UOS (#129) by PBEsol+SOC -> largest local magnetic moment (spin contribution) 1.491 Bohr magnetons, magnitude of the largest atomic orbital magnetic moment 2.004 Bohr magnetons [measured: ordered moment = 2 μB (PbFCl type, for U)]
Ra2ZrSnO6 (#225), Rb-for-Ra substitution, 1 out of 8 by r2SCAN -> largest local magnetic moment (spin contribution) 0.046 Bohr magnetons
ErSeO3Cl (#62), (010) surface, t_film = 3.5 Å by PBEsol -> largest local magnetic moment (spin contribution) 2.790 Bohr magnetons
Li3SbNi2O6 (#12), (010) surface, t_film = 8.9 Å by HISS -> largest local magnetic moment (spin contribution) 1.751 Bohr magnetons
Sr3VN3 (#63), neutral N vacancy (site 1 of 2), calculated in a cell of 28 atoms by HISS (remark: doubtful: differences from other cells or methods may come from unequal k-meshes, smearings or other settings) -> largest local magnetic moment (spin contribution) 1.170 Bohr magnetons
ErNi2Ge2 (#139) by PBEsol -> largest local magnetic moment (spin contribution) 2.559 Bohr magnetons
Co3Cu4 (#107), (100) surface, t_film = 5.0 Å by PBEsol -> largest local magnetic moment (spin contribution) 1.825 Bohr magnetons
monoclinic ZnMoO4, Se-for-Zn substitution, 1 out of 4 by HISS (remark: doubtful: differences from other cells or methods may come from unequal k-meshes, smearings or other settings) -> largest local magnetic moment (spin contribution) 0.515 Bohr magnetons
TaFePt14 (#123), neutral Pt vacancy (site 3 of 5), calculated in a cell of 32 atoms by HISS -> largest local magnetic moment (spin contribution) 3.867 Bohr magnetons
NaPrO2 (#141), (001) surface, t_film = 5.4 Å by PBEsol -> largest local magnetic moment (spin contribution) 1.886 Bohr magnetons
Rb3CrH6 (Fm-3m), Sr substituting for Rb (12-fold site), 1 in 12 by AM05 -> largest local magnetic moment (spin contribution) 2.792 Bohr magnetons
Ag2Cu3F8 (#12), (110) surface, t_film = 15.3 Å by HSE06 -> largest local magnetic moment (spin contribution) 0.838 Bohr magnetons
VO3 (#12) by rVV10 -> largest local magnetic moment (spin contribution) 0.624 Bohr magnetons
MgMnBi2S4Br2 (#12) by r2SCAN (remark: not the ground state) -> largest local magnetic moment (spin contribution) 4.474 Bohr magnetons
ScAlNb2O8 (#8), neutral Nb interstitial, calculated in a cell of 36 atoms by revPBE0 (remark: doubtful: the result may have an error that comes from the set-up or the analysis) -> largest local magnetic moment (spin contribution) 0.470 Bohr magnetons
CuCdAlTe3 (Cm), Mn substituting for Cu, 1 in 6 by DD-RSH-CAM -> largest local magnetic moment (spin contribution) 4.709 Bohr magnetons
SrCoAsO6 (#149), (11-20) surface, t_film = 4.9 Å by GAM -> largest local magnetic moment (spin contribution) 1.210 Bohr magnetons
MnCO3 (#13), (001) surface, t_film = 11.6 Å by MS-B86bl (remark: not the ground state) -> largest local magnetic moment (spin contribution) 4.591 Bohr magnetons
CsScMnBr6 (P312), (11-20) surface, 3.4 Å film by PBEsol -> largest local magnetic moment (spin contribution) 4.253 Bohr magnetons
trirutile Cr2TeO6 by HSE03 -> largest local magnetic moment (spin contribution) 2.602 Bohr magnetons [measured: ordered moment = 2.45 μB (powder, for Cr, 4.2 K, neutron diffraction)]
Cs2UI4Br2 (#139) by TPSSh -> largest local magnetic moment (spin contribution) 2.110 Bohr magnetons
spinel CuCr2Se4 by HSE06 -> largest local magnetic moment (spin contribution) 3.100 Bohr magnetons [measured: ordered moment = 2.8079 μB (spinel, for Cr, 4.2 K, B site)]
KCrO2 (#12), Sn-for-Cr substitution, 1 out of 8 by LAK -> largest local magnetic moment (spin contribution) 2.877 Bohr magnetons
OsClBr3 (#9) by PBEsol -> largest local magnetic moment (spin contribution) 1.335 Bohr magnetons